{"compound": "zinc telluride (ZnTe)", "method": "PET-OMat-S+D3(BJ) (machine-learned potential)", "V/N [Å^3/atom]": 28.2, "observed": "volume 28.22 Å³/atom (diffraction)"}
{"compound": "Al2 In4 Mg1 Sr4 Zn1", "space_group": "P1", "method": "PET-OMat-S (machine-learned potential)", "V/N [Å^3/atom]": 28.5}
{"compound": "Lu2CN2O2", "space_group": "P63/mmc", "method": "PET-MAD-S 1.6 (machine-learned potential)", "V/N [Å^3/atom]": 13.1}
{"compound": "Al1 Cu1 Rh1", "space_group": "P-3m1", "method": "PBEsol", "V/N [Å^3/atom]": 12.8}
{"compound": "Rh3CuAl4", "space_group": "P4/mmm", "method": "WC", "V/N [Å^3/atom]": 13.2}
{"compound": "C1 Hf1 N1 Zr1", "space_group": "I-4m2", "method": "mBEEF", "V/N [Å^3/atom]": 12.1}
{"compound": "Cu1 Ga1 Hf1", "space_group": "P-6m2", "method": "r²SCAN+SOC", "V/N [Å^3/atom]": 16.0}
{"compound": "Ba2HfZrO6", "space_group": "Fm-3m", "system": "at 20 GPa", "method": "PET-OMat-S (machine-learned potential)", "V/N [Å^3/atom]": 13.5}